Formula  Symmetry  System  Theory  Calculated VBM–CBM gap [eV]  observed
TiSn2Se6  C2/m, No. 12  -  PBE+D3(BJ)  0.00  -
orthorhombic GeS  Pnma  -  LDA  0.99  band gap = 1.65 eV
beta-germanium nitride  P6_3/m, No. 176  -  LAK  3.06  -
In2AlGaSb4  I-42m, No. 121  -  GW (G0W0 from PBE)  0.67  -
diamond cubic Si  Fd-3m  -  HSE06  1.14  band gap = 1.12 eV (diamond cubic, 300 K, absorptance spectroscopy with Tauc analysis)
monoclinic silver(II) oxide  -  -  r2SCAN  0.15  band gap = 0.7 eV (monoclinic)
Ruddlesden–Popper KLaTiO4  -  (100) facet, 3.8 Å film  LDA  3.56  bulk KLaTiO4 (P4/nmm): band gap = 4.09 eV (powder)
niccolite (nickel arsenide)  -  (10-10) facet, 9.5 Å film  LDA  0.00  bulk NiAs (niccolite, P63/mmc): band gap = 0 eV (metallic, no gap)
Ba3SiO5  I4/mcm  -  HSE06@PBE  5.16  -
RhWO2S2  Cmmm  (010) surface, 4.0 Å film  PBEsol  0.00  -
SiGe2N4  Fd-3m  -  HSE06@PBE  2.94  -
silver indium sulfide  Pna2_1, No. 33  (100) facet, 10.5 Å film  LDA  0.80  bulk AgInS2 (Pna21): band gap = 1.98 eV (300 K, polarized electroreflectance)
SnGeN2  Ima2, No. 46  (010) facet, 11.7 Å film  HSE06@PBE  1.25  -
AlSb  F-43m  -  PBE0  2.50  band gap = 1.6 eV (300 K)
pyrochlore lanthanum zirconate  -  -  revPBE  4.04  -
Sr2TiSnO6  Fm-3m  -  r2SCAN  3.58  -
MgCdZnO3  Imm2, No. 44  -  HSE06@PBE  2.31  -
Zn8SeS3Te4  I-4m2  -  HSE06@PBE  1.83  -
W3Mo2  C2/m, No. 12  -  PW91  0.00  -
LaPd2Sb2  P4/nmm, No. 129  (100) facet, 7.1 Å film  r2SCAN+rVV10  0.00  bulk LaPd2Sb2 (CaBe2Ge2 type, P4/nmm): band gap = 0 eV (a metal, no gap)
Cs2BrI  P4/mmm, No. 123  (110) facet, 6.2 Å film  HSE06@PBE  4.61  -
Ba2P  R-3m  (10-11) surface, 15.6 Å film  PBEsol  0.00  -
Li2GeSe2S  Cc  -  PBE  1.68  -
K2CdZnBi2  P-6m2, No. 187  (11-20) facet, 9.6 Å film  PBEsol  0.63  -
In2GaAlO6  Cm, No. 8  -  HSE06@PBE  3.11  -
Mo3TlTe3  P6_3/m, No. 176  (10-10) facet, 8.2 Å film  PBEsol  0.00  -
2H-LiNbS2  -  -  PBEsol  0.65  -
CoNiSi4  P4/mmm, No. 123  -  revPBE  0.00  -
Tl2PbSnTe4  -  (100) film, about 7 Å thick ({0001} on the underlying hexagonal axes)  PBE  0.00  -
ThCr2Si2-type BaRh2As2  -  (101) facet, 7.7 Å film  PBEsol  0.00  -
Ag4SeTe  Pc, No. 7  (010) facet, 4.3 Å film  HSE06@PBE  2.03  -
indium  P6_3/mmc, No. 194  (10-10) facet, 11.6 Å film  PBEsol  0.00  bulk In (phase not stated): band gap = 0 eV (a metal, no gap)